First-principles data

When YNi4As2 (space group R-3m) is calculated with r2SCAN, the cell volume per atom is 14 A^3/atom.

We ran r2SCAN on Al5Ni4Nb (space group No. 123) and found that its cell volume per atom is 13 A^3/atom.

Experimentally, V2O3 (R-3c) has a volume of 9.88 Å³/atom (diffraction). We ran r2SCAN+U on V2O3 (space group No. 1) and found that its cell volume per atom is 10 A^3/atom.

We ran r2SCAN+rVV10 on Pb2K5S5 (space group No. 12) and found that its cell volume per atom is 31 A^3/atom.

We ran r2SCAN on Bi2FeZr6 (space group No. 189) and found that its cell volume per atom is 22 A^3/atom.

We ran r2SCAN+rVV10 on CsAgGa2I8 (space group P-3) and found that its cell volume per atom is 39 A^3/atom.

We ran r2SCAN+rVV10 on UCs2Se2Br2 (space group No. 139) and found that its cell volume per atom is 39 A^3/atom.

We ran r2SCAN on PtRh2Mg3 (space group No. 164) and found that its cell volume per atom is 15 A^3/atom.

We ran r2SCAN+U on NpSc2NiO8 (space group No. 12) and found that its cell volume per atom is 12 A^3/atom.

We ran r2SCAN on Al2FrF7 (space group No. 10) and found that its cell volume per atom is 15 A^3/atom.

When Cu3La5 (space group No. 123) is calculated with r2SCAN, the cell volume per atom is 28 A^3/atom.

We ran r2SCAN on Nb2Ta4C5 (space group No. 12) and found that its cell volume per atom is 12 A^3/atom.

In experiments on Sn6Fe6Er (Cmcm), the volume is 17.15 Å³/atom (diffraction). We ran r2SCAN on Sn6Fe6Er (space group No. 63) and found that its cell volume per atom is 17 A^3/atom.

When Nb4Zr2C3Sb3 (space group No. 15) is calculated with r2SCAN, the cell volume per atom is 17 A^3/atom.

When K2IBr (space group R-3m) is calculated with r2SCAN+rVV10, the cell volume per atom is 39 A^3/atom.

As measured, C5H6F6O2 (P1) has a volume of 10.01 Å³/atom (283 K, diffraction). We ran r2SCAN+rVV10 on C5H6F6O2 (space group No. 1) and found that its cell volume per atom is 9 A^3/atom.

We ran r2SCAN on Ga2In3Au8 (space group No. 12) and found that its cell volume per atom is 20 A^3/atom.

When AlMg6S8 (space group No. 225) is calculated with r2SCAN, the cell volume per atom is 18 A^3/atom.

When La3YCu2 (space group Pmc21) is calculated with r2SCAN, the cell volume per atom is 27 A^3/atom.

When Cd3K2F8 (space group No. 12) is calculated with r2SCAN, the cell volume per atom is 18 A^3/atom.

When C20H10Br2N2 (space group No. 15) is calculated with r2SCAN+rVV10, the cell volume per atom is 11 A^3/atom.

We ran r2SCAN on Cu3Mg2Si (space group No. 166) and found that its cell volume per atom is 14 A^3/atom.

We ran r2SCAN+rVV10 on C10H15N3O2 (space group No. 13) and found that its cell volume per atom is 8 A^3/atom.

We ran r2SCAN on CuZr4P (space group No. 124) and found that its cell volume per atom is 19 A^3/atom.